Calculated properties

Cu3O4 (space group P4/mnc)
functional: r2SCAN+U
volume: 11.3 Å^3/atom

Sc6CuS8 (space group Fm-3m, No. 225)
functional: r2SCAN+rVV10
volume: 18.3 Å^3/atom

AlCo4Mn2Si (space group R-3m, No. 166)
functional: r2SCAN
volume: 11.1 Å^3/atom

ScTbSe2 (space group P-3m1, No. 164)
functional: r2SCAN
volume: 22.5 Å^3/atom

OsRuRe8 (space group C2, No. 5)
functional: r2SCAN
volume: 14.5 Å^3/atom

OsRuTe2S2 (space group Pc, No. 7)
functional: optB86b-vdW
volume: 18.6 Å^3/atom

InCsSb4 (space group C2, No. 5)
functional: r2SCAN
volume: 42.2 Å^3/atom

half-Heusler RuZrTe
functional: revTPSS
volume: 20.4 Å^3/atom

Ge2Se (space group Cmmm, No. 65)
functional: HSE06
volume: 26.6 Å^3/atom

AlS (space group Pnnm, No. 58)
functional: r2SCAN
volume: 23.2 Å^3/atom

Ca3Ni8ScO16 (space group Pm)
functional: r2SCAN
volume: 9.6 Å^3/atom

Zr2MgN3 (space group Cmmm, No. 65)
functional: r2SCAN
volume: 11.6 Å^3/atom

BiZnAs (space group P4_12_12, No. 92)
functional: r2SCAN
volume: 29.1 Å^3/atom

MnCo5Ge2 (space group P4/mmm)
functional: r2SCAN
volume: 11.5 Å^3/atom

IrTa (space group Cmcm, No. 63)
functional: r2SCAN
volume: 16.4 Å^3/atom
experiment: IrTa (Pmma): volume = 15.47 Å³/atom (diffraction)

Mg6Li4Rb5H7F14 (space group Cmmm, No. 65)
functional: r2SCAN+rVV10
volume: 11.9 Å^3/atom